Computed values

compound & symmetry & method & result & lab value \\
\hline
triclinic BaYCo$_{2}$O$_{5}$ & #1 & HSE06 & largest sphere-integrated Co moment magnitude 2.84 Bohr magnetons; largest sphere-integrated O moment magnitude 0.28 Bohr magnetons & - \\
monoclinic BaCoO$_{3}$ & #5 & HSE06 & largest sphere-integrated Co moment magnitude 1.00 Bohr magnetons; largest sphere-integrated O moment magnitude 0.12 Bohr magnetons & BaCoO3 (P63/mmc): ordered moment = 0.53 μB (for Co, by neutron diffraction, on a powder) \\
KFe(SeO4)2 & C2/m & HSE06 & largest sphere-integrated Fe moment magnitude 4.07 Bohr magnetons & - \\
C28H22CuN4O6 & P-1 & HSE06 & largest sphere-integrated Cu moment magnitude 0.75 Bohr magnetons & - \\